Computed values

K2AuGa (space group R3m) / r2SCAN+rVV10 / V/N: 38 Å3/atom
tetragonal ordered Mg0.5Hg0.5SnP2 (space group I-4) / r2SCAN+rVV10 / V/N: 25 Å3/atom
tetragonal AgCd2AlS4 (space group I-42m) / r2SCAN / V/N: 23 Å3/atom
monoclinic Nb2BeGe (space group P2_1/m) / r2SCAN / V/N: 15 Å3/atom
Cs2HfF6 (space group P-3m1) / r2SCAN / V/N: 20 Å3/atom [experiment: volume 19.65 Å³/atom (diffraction)]
Cd8Te7S (space group F-43m) / r2SCAN+rVV10 / V/N: 33 Å3/atom
TlHP2O7 (space group P21/c) / r2SCAN+rVV10 / V/N: 13 Å3/atom [experiment: volume 12.65 Å³/atom (295 K, diffraction)]
monoclinic ordered Ba0.2Sr0.8O (space group C2/m) / r2SCAN+U / V/N: 18 Å3/atom
rhombohedral RbLi6TaO6 (space group R-3m) / r2SCAN+rVV10 / V/N: 10 Å3/atom
monoclinic ZnZrNb2O8 (space group P2/c) / r2SCAN / V/N: 12 Å3/atom
monoclinic CrTeSe4 (space group P2/c) / r2SCAN+rVV10 / V/N: 24 Å3/atom
Mg5Se4S (space group Immm) / HSE06 / V/N: 20 Å3/atom